Calculated properties

| Compound | Space group | Theory | V/N [A^3/atom] | experiment |
|---|---|---|---|---|
| yttrium osmium boride (YOs3B2) | P6/mmm, hexagonal | DFT (PBEsol) | 13.1 | - |
| scandium rhodium hydride (ScRh3H5) | P-42m, tetragonal | DFT (r2SCAN) | 8.5 | - |
| ZrIn2 | Cmmm | DFT (r2SCAN) | 22.2 | - |
| CsSbO(OH)4 | I222, orthorhombic | hybrid DFT (HSE06) | 11.6 | - |
| Li-Sr-Ag compound Li2SrAg2 | I4/mmm, tetragonal | DFT (r2SCAN) | 23.5 | - |
| GeSb2Se4 | R-3m | DFT (r2SCAN) | 26.8 | - |
| SrMg2As2 | P-3m1 | hybrid DFT (HSE06) | 25.1 | - |
| La-Ni-Pt compound La3NiPt4 | P-6, hexagonal | DFT (r2SCAN) | 21.8 | - |
| lithium palladium silicide (LiPd2Si) | Fm-3m, cubic | DFT (r2SCAN) | 12.9 | - |
| LiSr4N2F3 | C2/m, monoclinic | DFT (r2SCAN) | 18.1 | - |
| sodium beryllium antimonide (NaBeSb) | P63/mmc, hexagonal | r2SCAN+rVV10 | 22.7 | volume 23.10 Å³/atom (diffraction) |
| KLiCdTe2 | P3m1 | r2SCAN+rVV10 | 31.4 | - |
| lead hafnium oxide (PbHfO3) | R3c, rhombohedral | hybrid DFT (HSE06) | 14.4 | PbHfO3 (Pbam): volume 13.97 Å³/atom (diffraction) |
| Nd3Y(BO3)4 | Pm, monoclinic | DFT (r2SCAN) | 11.5 | - |
| calcium iridium boride (CaIrB) | P-6m2, hexagonal | DFT (r2SCAN) | 16.8 | - |
| ScCuSiH | P-6m2, hexagonal | DFT (PBEsol) | 12.0 | - |